Simulation summary

Compound, Space group, System, Functional, Cell volume per atom [Å3/atom], experiment
monoclinic thallium samarium indium selenide Tl8Sm7InSe16, No. 12, no spin, r2SCAN+rVV10, 29, -
Mn5Si3-type Zr5Si3, P63/mcm, -, r²SCAN, 19, volume 18.71 Å³/atom (diffraction)
monoclinic bismuth bromide (BiBr3), No. 12, -, r2SCAN+rVV10, 35, volume 36.37 Å³/atom (diffraction)
rhombohedral zinc aluminum rhodium oxide ZnAl2Rh2O7, No. 160, -, r²SCAN, 10, -
orthorhombic LuSBr, No. 59, -, r2SCAN+D4, 28, -
Sr2HfGeO6, I4/m, -, r²SCAN, 12, -
orthorhombic yttrium thorium phosphide Y3ThP4, No. 65, -, r²SCAN, 24, -
rhombohedral Pt-Au-Bi compound Pt3AuBi8, No. 148, -, r2SCAN+rVV10, 26, -
monoclinic yttrium cadmium selenide Y2CdSe4, No. 13, -, r2SCAN+rVV10, 28, -
hexagonal zirconium osmium germanide ZrOsGe, No. 189, -, r²SCAN, 17, -
monoclinic Si2O3Cl2, No. 5, -, optB86b-vdW, 22, "Si2O3Cl2 (R-3): volume 20.34 Å³/atom (291 K, diffraction)"
rhombohedral Rh-Ga-Sn compound Rh4Ga3Sn2, No. 166, -, GGA-PBEsol, 16, -
orthorhombic beryllium indium fluoride BeInF3, No. 29, -, r2SCAN+rVV10, 15, -
orthorhombic cesium yttrium beryllium selenide CsYBeSe3, No. 63, -, r²SCAN, 29, -
monoclinic scandium nickel ruthenium phosphide ScNi3Ru3P4, No. 6, -, GGA-PBEsol, 13, -
MnCo4ZnGe2, P4/mmm, -, r²SCAN, 12, -
orthorhombic lead bismuth fluoride Pb2BiF7, No. 44, -, r²SCAN, 15, -
trigonal barium titanium tin oxide Ba3Ti2SnO9, No. 164, -, r2SCAN+rVV10, 13, -
orthorhombic TiGeO4, No. 30, -, r²SCAN, 10, -
tetragonal ordered IrGa0.25Al0.75, No. 139, -, r²SCAN, 14, -
SrSi4O9, P-6c2, -, r²SCAN, 12, -
CaBiO2Cl, P21/m, -, r2SCAN+rVV10, 19, -
tetragonal lanthanum iron phosphide LaFe2P2, No. 139, -, r²SCAN, 17, -
rhombohedral KLiSb2O6, No. 146, -, HSE06+D3, 11, -
LaWN3, R3c, -, r²SCAN, 13, -
trigonal YSnSbO6, No. 163, -, r²SCAN, 13, -
triclinic RuSb2Te, No. 2, -, r²SCAN, 25, -
hexagonal rubidium thallium oxide RbTlO2, No. 194, -, r2SCAN+rVV10, 16, -
trigonal titanium cadmium nitride Ti4Cd5N3, No. 164, -, r²SCAN, 15, -
hexagonal zinc aluminum arsenide ZnAl3As4, No. 186, -, r²SCAN, 23, -
tetragonal Ni-Ir-Zn compound NiIr2Zn, No. 119, -, r²SCAN, 13, -
tetragonal InPS4, No. 82, -, r2SCAN+rVV10, 24, volume 23.87 Å³/atom (diffraction)